Simulation summary

stannite Cu2MnSnS4 (I-42m), +1.5% biaxial strain in the (100) plane, other dimensions held
functional: DFT (PBE)
max. atomic spin moment ms: 4.155 μB
strain energy per atom: 3.509 meV per atom
direction-averaged in-plane stress σip (positive for tension): 1.947 GPa
lab value: unstrained Cu2MnSnS4 (I-42m): ordered moment 4.28 μB (single crystal, for Mn, 2 K, single-crystal neutron diffraction)

Rb2NaFeF6 (Fm-3m)
functional: DFT (PBE)
max. atomic spin moment ms: 4.152 μB

orthorhombic FeGeO4Rb (Pnma, #62)
functional: PBE+U
max. atomic spin moment ms: 4.230 μB

rhombohedral lanthanum ferrite (R-3c, #167)
functional: DFT (PBEsol)
max. atomic spin moment ms: 3.918 μB
lab value: LaFeO3 (Pnma): ordered moment 4.6 μB (for Fe)

TlMnF3 (Pm-3m), +2.25% uniaxial strain along [001]
functional: r²SCANh
max. atomic spin moment ms: 4.613 μB
lab value: unstrained TlMnF3 (cubic perovskite, Pm-3m): ordered moment 4.9 μB (for Mn, 4.2 K, neutron diffraction)

orthorhombic CoLa3Ni2 (Pnma, #62)
functional: DFT (PBE)
max. atomic spin moment ms: 0.000 μB

Cr2IBr5, sheet, -1% biaxial strain in its plane
functional: r²SCAN+rVV10
max. atomic spin moment ms: 2.816 μB

rhombohedral manganese sulfide (MnS) (R-3m, #166), (0001) in-plane biaxial strain of +3.6%
functional: DFT-LDA
max. atomic spin moment ms: 3.998 μB
hole eff. mass (directional harmonic avg.): 0.269 m₀
lab value: unstrained MnS (α, Fm-3m): ordered moment 5 μB (for Mn, 4.2 K)